First-principles data

InGaAl3Sb5 in R3m, R3m order with 14% unlike pairs by DFT-r2SCAN → cell parameter a 4.419 angstrom, cell parameter along the c axis 54.05 angstrom, density 4.765 g/cm³, ⟨d<sub>NN</sub>⟩ 2.682 angstrom
monoclinic Hg<sub>2</sub>MgS<sub>3</sub> in Cm, No. 8, Cm-ordered by SCAN+rVV10 → volume per atom 24.4 A^3/atom
trigonal CaBAsO<sub>5</sub> in P3<sub>1</sub>21, No. 152, at the lattice parameters of CaBPO<sub>5</sub> by mTASK → CBM effective mass 0.72 m_e
beta-mercury sulfide by vdW-DF3-opt1 → K<sub>0</sub> 58 GPa [measured: HgS (P3221): bulk modulus = 19.4 GPa (powder, high-pressure X-ray diffraction to 20 GPa)]
triclinic C<sub>8</sub>H<sub>7</sub>BrO<sub>2</sub> in P-1, No. 2 by MACE-MPA-0+D3(BJ) (machine-learned potential) (remark: doubtful: it relaxed to a cell whose proportions differ from the given one's by over 8%) → ΔE<sub>f</sub> -0.38 eV/atom
trigonal RuAgKCl<sub>6</sub> in P312, No. 149 by DFT-r2SCAN → ΔE<sub>f</sub> -1.04 eV/atom
monoclinic C<sub>5</sub>H<sub>4</sub>Cl<sub>2</sub>OS<sub>2</sub> in C2/c, No. 15 by r2SCAN+D3(BJ) → CBM effective mass 1.62 m_e
orthorhombic Sn<sub>4</sub>PdLa in Cmcm, No. 63 by PET-OMAD-S (machine-learned potential) → volume per atom 24.7 A^3/atom
tetragonal NiAu<sub>5</sub>Sb in P4/mmm, No. 123, at the lattice parameters of Au<sub>5</sub>NiAs by PET-OMat-S (machine-learned potential) → K<sub>0</sub> 141 GPa
rhombohedral AlInTe<sub>2</sub> in R-3m, No. 166 by DFT-r2SCAN → Debye temperature (elastic) 195.0 K
monoclinic Ni<sub>4</sub>CaSrF<sub>12</sub> in C2/m, No. 12 by DFT-HSE06 → highest spin moment of any atom 1.791 μ_B
orthorhombic LiO<sub>2</sub>Cl in Cmcm, No. 63 by SevenNet-0 (machine-learned potential) (remark: doubtful: it relaxed to a cell whose proportions differ from the given one's by over 8%) → volume per atom 16.2 A^3/atom [measured: LiO2Cl (P42/ncm): volume = 14.35 Å³/atom (293 K, diffraction)]
tetragonal bismuth oxyselenide (Bi<sub>2</sub>O<sub>2</sub>Se) in I4/mmm, No. 139, under uniaxial strain of -0.75% in the [100] direction by DFT-PBEsol (remark: doubtful: the result may have an error that comes from the set-up or the analysis) → CBM effective mass 0.16 m_e [measured: unstrained Bi2O2Se (I4/mmm): electron mass = 0.37 m_e (along c)]
tetragonal FeLa<sub>2</sub>O<sub>4</sub> in I4/mmm, No. 139 by DFT-PBEsol → volume per atom 13.0 A^3/atom
tetragonal Al<sub>2</sub>AgLiSe<sub>4</sub> in I-42m, No. 121 by DFT-r2SCAN → lowest ω<sub>opt</sub>(Γ) (< 0 if imaginary) 48.89 cm⁻¹
orthorhombic Nb<sub>2</sub>BiScBa<sub>2</sub>O<sub>9</sub> in Cmmm, No. 65 by DFT-r2SCAN → ΔE<sub>f</sub> -2.88 eV/atom
C14 Laves phase Re<sub>2</sub>U by PBEsol+SOC → D(E) averaged from about 0.4 eV below to about 0.4 eV above E<sub>F</sub> 1.804 states/eV per atom
BaYCu2Ge2 in P-3m1 by DFT-PBEsol → volume per atom 21.4 A^3/atom
monoclinic Bi<sub>2</sub>Cu<sub>4</sub>AuNi<sub>5</sub> in Cm, No. 8 by HISS → calculated VBM–CBM gap 0.00 eV
rhombohedral Pt<sub>5</sub>CoFe in R3m, No. 160 by DFT-PBEsol → cell parameter a 2.714 angstrom, cell parameter along the c axis 46.36 angstrom, density 18.37 g/cm³, ⟨d<sub>NN</sub>⟩ 2.612 angstrom, shortest Co–neighbor distance in the first coordination shell 2.574 angstrom, longest Co–X distance (X = first-shell neighbor) 2.714 angstrom
tetragonal USbS in P4/nmm, No. 129 by DFT-PBEsol → D(E) averaged from about 0.2 eV below to about 0.2 eV above E<sub>F</sub> 1.862 states/eV per atom, spin polarization around the Fermi energy 80.48 %, Hill shear modulus 47.36 GPa, E<sub>Hill</sub> 120.9 GPa, second-order elastic constant C<sub>11</sub> 145.7 GPa, second-order elastic constant C<sub>12</sub> 119.0 GPa
ZnPb4S4Se in P1 by N12 (remark: doubtful: it includes the strain energy of another functional's geometry) → ΔE<sub>f</sub> -0.43 eV/atom
rhombohedral Mg<sub>3</sub>HgS<sub>3</sub>Te in R3m, No. 160 by DFT-HSE06 → calculated VBM–CBM gap 0.94 eV
antiperovskite Lu3AlC in Pm-3m by OFR2 → volume per atom 20.6 A^3/atom